First-principles data

When a Ne_i^{0} center in K3YCl6 [R-3, rhombohedral] (30-atom supercell, elemental reference states) is calculated with r2SCAN (remark: doubtful: the cell, or its vacuum, may be too small for this result), the defect formation energy is 0.17 eV. When a Ge_Sn center in BaAu2Sn [P63/mmc, hexagonal] (1 out of 8) is calculated with r²SCAN+SOC (remark: doubtful: it includes the strain energy of another functional's geometry), the substitution energy is 0.45 eV. We ran r2SCAN on ZrTiAs2 [R3m, rhombohedral] and found that its lattice constant a is 3.707 Å, its lattice constant c is 19.15 Å, its density is 6.315 g/cm³, its mean distance to the nearest neighbour is 2.620 Å and its shortest distance between two atoms is 2.559 Å. When Pt6Ni5Si(010) [Cmmm, orthorhombic] (thickness t = 11.5 Å) is calculated with r2SCAN, the work function is 5.16 eV. When a V_Al^{0} center in Ni9AlGe2 [P4/mmm, tetragonal] (48-atom supercell) is calculated with PBEsol, the density of states within about 0.4 eV of the Fermi level is 0.940 states/eV per atom, the spin polarisation near the Fermi level is -18.79 %, the net spin moment of the cell is 6.045 μB and the largest spin moment on one atom is 0.330 μB. When InGa2As2Sb(010) [Cm, monoclinic] (thickness t = 8.4 Å) is calculated with HSE06, the surface energy is 0.53 J/m². When a S_Se center (site 3 of 4) in Pt5Se8Te2 [P-3m1, trigonal] (1 out of 24) is calculated with r²SCAN+D3(BJ)-ATM, the density of states within about 0.4 eV of the Fermi level is 0.260 states/eV per atom. We ran WC on a V_Pd^{0} center in IrPt6Pd [P4/mmm, tetragonal] (32-atom supercell) and found that its density of states within about 0.4 eV of the Fermi level is 1.477 states/eV per atom. When an I_Te center (4-fold site) in Sc4GeTe4 [C2/m, monoclinic] (1 out of 24) is calculated with SG4, the density of states within about 0.4 eV of the Fermi level is 0.201 states/eV per atom. We ran HSE06 on a Sn_Ge center (site 1 of 2) in Ge3Si5 [I-42m, tetragonal] (1 out of 24) (remark: doubtful: it includes the strain energy of another functional's geometry) and found that its substitution energy is 0.49 eV. We ran AM05 on LiAg4Cu [Amm2, orthorhombic] and found that its density of states within about 0.4 eV of the Fermi level is 0.286 states/eV per atom. We ran r²SCAN+SOC on the (100) surface of Ti3InN [C2/m] (4.4 Å film) and found that its density of states within about 0.2 eV of the Fermi level is 0.975 states/eV per atom. When TaNbCr3Co [P2/m, monoclinic] is calculated with PBEsol, the density of states within about 0.4 eV of the Fermi level is 1.324 states/eV per atom, the spin polarisation near the Fermi level is -0.44 % and the largest spin moment on one atom is 0.240 μB. When a sheet of NiSe (nickel selenide) [R-3m, rhombohedral] (3 layers thick) is calculated with r²SCAN+D3(BJ), the density of states within about 0.2 eV of the Fermi level is 0.744 states/eV per atom. When In4GaN5 [R3m, rhombohedral] is calculated with HSE06, the theoretical widest gap near the Fermi level is 0.776 eV and the theoretical gap between filled and empty levels is 0.776 eV. When Ga0.2In0.8N (alloy, P63mc) is measured, the band gap is 0.98 eV (film, 10 K, photoluminescence). When a Lu_Sc center in ScTaCo2Bi2 [Pmn21, orthorhombic] (1 out of 4) is calculated with LDA, the theoretical widest gap near the Fermi level is 0.754 eV and the theoretical gap between filled and empty levels is 0.754 eV. When V2CrCo [P4/mmm] is calculated with PBEsol, the elastic constant C12 is 168.1 GPa, the elastic constant C13 is 152.5 GPa, the elastic constant C33 is 390.3 GPa, the elastic constant C44 is 63.04 GPa, the largest spin moment on one atom is 0.740 μB and the Poisson's ratio (Hill average) is 0.347. We ran HSE06 on the (110) surface of Zr3Fe2Rh [P4/mmm] (9.0 Å film) and found that its net moment is 0.42 μB per atom. We ran r²SCAN-L on Pt3Cu16Au2Zn3 [P1] (middle pair) and found that its density of states within about 0.4 eV of the Fermi level is 0.342 states/eV per atom. When SrRhBi(100) [P21/m, monoclinic] (thickness t = 10.9 Å) is calculated with PBEsol, the density of states within about 0.2 eV of the Fermi level is 0.433 states/eV per atom. We ran HSE06 on Sc substituting for Ga in hexagonal GaTe [P63/mmc] (1 in 16) and found that its theoretical widest gap near the Fermi level is 0.905 eV and its theoretical gap between filled and empty levels is 0.905 eV. Experimentally, GaTe (P63/mmc) has a smallest direct gap of 1.45 eV (film, optical transmission). We ran r2SCAN on La substituting for Hf in HfNi2Si2 [I4/mmm] (1 in 5) and found that its lattice constant a is 3.809 Å, its lattice constant c is 9.567 Å, its mean distance from the doped site to its 16 nearest neighbours is 3.030 Å and its change in volume per atom is 4.045 %. When Sc2Hf3N4(10-11) [P-3m1, trigonal] (thickness t = 8.1 Å) is calculated with PET-OMAD-S (machine-learned potential), the surface energy is 2.27 J/m². When a sheet of HfZrS2Te2 is calculated with r2SCAN, the lattice constant a is 3.819 Å, the lattice constant b is 6.610 Å and the height between the outermost atoms is 3.746 Å. When Sc4ZrPd5 [P4/mmm, tetragonal] is calculated with r2SCAN, the volume is 18.0 Å³ per atom. When Cu2Co8Ni [C2/m] is calculated with PBEsol+DMFT, the largest lasting moment of a d shell in the paramagnet is 1.048 μB, the largest instantaneous moment of a d shell is 1.677 μB and the mass enhancement of the quasiparticles is 2.742. When NbWRuCo5 [Pmm2, orthorhombic] is calculated with SOGGA11, the density of states within about 0.4 eV of the Fermi level is 0.991 states/eV per atom. When a Sn_Ge center in wurtzite-derived magnesium germanium nitride (1 out of 8) is calculated with SCAN+rVV10 (remark: doubtful: it includes the strain energy of another functional's geometry), the substitution energy is 1.28 eV. When Ag2Al(110) [P4/nmm, tetragonal] (thickness t = 8.1 Å) is calculated with r²SCAN+rVV10, the work function is 4.39 eV. We ran MACE-MPA-0 (machine-learned potential) on a V_Zn^{0} center in Zr6FeZn [C2/m, monoclinic] (32-atom supercell, elemental reference states) and found that its defect formation energy is 1.00 eV. When a V_Pt^{0} center (site 2 of 4) in Ca2ScPt7P3 [I-4m2, tetragonal] (26-atom supercell) is calculated with r²SCAN+SOC, the density of states within about 0.4 eV of the Fermi level is 0.335 states/eV per atom. When NiAgCuAl4 [Pm, monoclinic] is calculated with AM05 (remark: doubtful: it includes the strain energy of another functional's geometry), the energy of mixing from Ag2CuAl4 and Ni2CuAl4 in the R3m structure is 29.00 meV/atom.